DFT-r2SCAN gives Ni5Ir2Al5GeSi2 in R3m a bulk modulus B of 190 GPa.

DFT-r2SCAN gives Ti5N6 in Cmme a bulk modulus B of 243 GPa.

DFT (LDA) gives Hf18Si19 in P-4m2 a bulk modulus B of 165 GPa.

DFT-r2SCAN predicts that Sc16Hf15WN32 in R-3m has a bulk modulus B of 246 GPa.

DFT-r2SCAN predicts that ScRu2Sn in Fm-3m has a bulk modulus B of 186 GPa.

DFT-r2SCAN gives Mg3Zn7Te2O16 in C2221 a bulk modulus B of 152 GPa.

DFT-r2SCAN gives RhPtSiAs in Pmn21 a bulk modulus B of 181 GPa.

DFT-r2SCAN gives CdHfO3 in R-3 a bulk modulus B of 156 GPa.

DFT-r2SCAN predicts that Ta2As in P4/nmm has a bulk modulus B of 118 GPa.

r2SCAN+U predicts that Cu3CdO4 in Pm-3n has a bulk modulus B of 177 GPa.

DFT-r2SCAN gives Ba4Cu3Si in Amm2 a bulk modulus B of 22 GPa.

DFT-r2SCAN gives YIrZn in Pnma a bulk modulus B of 125 GPa.

r2SCAN+rVV10 predicts that Zr3Ru4Bi in P4/mmm has a bulk modulus B of 178 GPa.

DFT-r2SCAN predicts that MgSiAs2 in Pna21 has a bulk modulus B of 65 GPa.

DFT-r2SCAN predicts that tetragonal β-Bi2O3 has a bulk modulus B of 35 GPa. Experiment gives it a bulk modulus of 38 GPa (powder, synchrotron X-ray diffraction in a diamond anvil cell).

DFT-PBEsol gives CaSn in Cmcm a bulk modulus B of 42 GPa.

DFT-r2SCAN predicts that ZnInAlSnN4 in Pc has a bulk modulus B of 162 GPa.

r2SCAN+D4 predicts that CdP2O6N2H6 in P21 has a bulk modulus B of 40 GPa.

DFT-r2SCAN gives FeCu2Al2 in I4/mmm a bulk modulus B of 133 GPa.

DFT-r2SCAN gives Lu2RuAl in P4/mmm a bulk modulus B of 97 GPa.

DFT-r2SCAN gives Lu4Te5 in I4/m a bulk modulus B of 52 GPa.

DFT-r2SCAN gives ZrCu5 in F-43m a bulk modulus B of 156 GPa.

r2SCAN+rVV10 predicts that NaAcS2 in R-3m has a bulk modulus B of 39 GPa.

DFT-r2SCAN predicts that Ca4Nb2O9 in P-3c1 has a bulk modulus B of 126 GPa.

DFT-r2SCAN gives La6Rh5 in P-31m a bulk modulus B of 69 GPa.

DFT-r2SCAN gives Mn3Bi2S2 in I2_13 a bulk modulus B of 41 GPa.

DFT-r2SCAN gives AcGe3 in R-3m a bulk modulus B of 64 GPa.

DFT-r2SCAN gives LaGdUO6 in P-3m1 a bulk modulus B of 167 GPa.

DFT-r2SCAN predicts that CsSc6Ir5PtAl2Te2 in P-4m2 has a bulk modulus B of 66 GPa.

DFT-r2SCAN gives Al2CS in Pna2_1 a bulk modulus B of 120 GPa.

r2SCAN+U predicts that CaFe4O7 in P-3 has a bulk modulus B of 160 GPa.

DFT-r2SCAN predicts that GeNb2O7 in C2 has a bulk modulus B of 113 GPa.